According to PET-OMat-S (machine-learned potential), LaRu2Zn2C (P4/mmm, tetragonal) (remark: without LO-TO splitting) has a maximum zone-center phonon frequency (no LO-TO splitting) of 427 cm-1.
According to CHGNet 0.3.0 (machine-learned potential), NdRh3B (Pm-3m) has a V/N of 15.5 Å³/atom. When it is measured, the volume is 14.92 Å³/atom (diffraction).
At the PBEsol level, Al2WO6 (P-31m, trigonal) shows a V/N of 9.4 Å³/atom.
According to r2SCAN, Ag3LaGa2O6 (C2/m, monoclinic) has an electron effective mass m* of 0.40 mₑ.
According to PBEsol, Cu2InAlO4 (P2/m, monoclinic) (pressure: 3 GPa) (remark: doubtful) has a static dielectric constant κ of 9.3.
At the PBEsol level, KTlO (C2/m, monoclinic) ([010] axis strained uniaxially by -1.2%) shows an electron effective mass m* of 0.38 mₑ.
According to PBEsol, Pt10SnPb (Pmmm, orthorhombic) has an incompressibility of 234 GPa.
According to r2SCAN, MgWS4 (P2/c, monoclinic) has a formation energy of -0.77 eV per atom.
At the PBEsol+DMFT level, Ag2Cu2O3 (I41/amd) (at 9 GPa) shows a largest long-lived d-shell local moment in the paramagnetic state of 0.809 μB and a largest instantaneous d-shell moment m_inst of 0.931 μB.
At the PBEsol level, LaCrC2 (Amm2) (at 2 GPa) shows a longest C–neighbour distance in the first coordination sphere of 1.440 angstrom and a dilatation ΔV/V of -1.406 %.
At the HSE06 level, Sr4AgAu2Bi (R-3m) shows a formation energy of -0.67 eV per atom.
At the HSE06 level, a freestanding sheet of americium oxybromide (under an in-plane biaxial strain of +0.75%) (remark: doubtful) shows an electron affinity of 4.41 eV.
According to B1WC, Li6MoO6 (R-3, rhombohedral) has a calculated minimum direct band gap of 4.223 eV.
At the r²SCAN+D3(BJ) level, Ti2GaN MAX phase ([0001] axis strained uniaxially by +2.25%) shows a V/N of 12.8 Å³/atom.
At the r2SCAN level, Ag2ZrSSe2 (Cmc21) shows an electron effective mass m* of 0.83 mₑ.
According to r2SCAN, HAlTeO5 (C2/c, monoclinic) has a formation energy of -1.66 eV per atom.
According to LDA, Rb2LaInO4 (P2/m) has a hole effective mass m_h* harmonically averaged over directions of 1.458 mₑ.
At the r²SCAN+rVV10 level, Fe3Ni (Cmmm, orthorhombic) shows a magnetic moment of 2.20 Bohr magnetons per atom.
According to r2SCAN, Lu3Co2Zn (P4/mmm, tetragonal) (remark: without LO-TO splitting) has a maximum zone-center phonon frequency (no LO-TO splitting) of 173 cm-1.
At the HSE06 level, InAl2P3 (C2/m) (at 1.5 GPa) shows a calculated energy gap of 1.16 eV.
According to PBEsol, LiMgFeO3 (Imm2) (remark: doubtful: it relaxed to a cell whose proportions differ from the given one's by over 8%) has a V/N of 8.9 Å³/atom.
According to PBEsol, Ca3W2O7 (I4/mmm, tetragonal) has an incompressibility of 180 GPa.
According to vdW-DF-cx, TaCo3 (I4/mmm, tetragonal) has a calculated energy gap of 0.00 eV.
At the PBEsol level, AgLi2LaBi2 (P-3m1, trigonal) (remark: without LO-TO splitting) shows a maximum zone-center phonon frequency (no LO-TO splitting) of 343 cm-1.